Calculated properties

| compound | space group | method | result | experiment |
|---|---|---|---|---|
| Li₂Zn₃Te₄ | P-43m | GGA-PBEsol | calculated VBM–CBM gap 1.37 eV | - |
| LaMn2Si2 | I4/mmm | SevenNet-l3i5 (machine-learned potential) | cell volume per atom 17.1 Å^3/atom | volume = 17.96 Å³/atom (diffraction) |